Calculated properties

crystal; symmetry; system; functional; atomic volume [Å³/atom]; experiment
Hf₂Fe₃Ni₄; C2/m, #12; -; PET-OMat-S (machine-learned potential); 13; -
Al₂Te₅; C2/c, #15; -; rVV10; 33; -
C16H30Si2; P-1; at 0.5 GPa; HSE06+D3(BJ); 9; C16H30Si2 (P-1) at ambient pressure: volume 9.78 Å³/atom (178 K, diffraction)
YRu₂BP; Cmcm, #63; -; r²SCAN; 15; -
Sc₃Ga₂Al₃P₈; Cmm2, #35; -; GGA-PBEsol; 22; -
Hf₂ZrW₃N₆; P6̄2m, #189; -; PET-OMat-S (machine-learned potential); 11; -
In2Ga2GeO8; C2/m; -3% biaxial strain in the (001) plane; MACE-MPA-0 (machine-learned potential); 12; -
ordered Ge₀.₈₇₅Si₀.₁₂₅; Cm, #8; +0.75% axial strain in the [100] direction; rSCAN; 23; -
C₂H₃P; Cmc2₁, #36; at 4.5 GPa; r²SCAN+rVV10; 10; -
SiO2; Ia-3d; -1.5% biaxial strain in the (111) plane; GGA-PBEsol; 17; unstrained SiO2 (P3121): volume 12.56 Å³/atom (diffraction)
PdPtGe; P6₃mc, #186; -; GGA-PBEsol; 16; -
CsHg4Bi3; P4/mmm; -; GGA-PBEsol; 32; -
GeTe₂ (germanium ditelluride); P6₃mc, #186; -; r²SCAN+rVV10; 27; -
Al₄W₅; P3̄m1, #164; -; PET-OMAD-S (machine-learned potential); 15; -
Pt2AlSi; P21/m; -; GGA-PBEsol; 15; -
IrPt₄Al₅; P4/mmm, #123; -; r²SCAN+rVV10; 14; -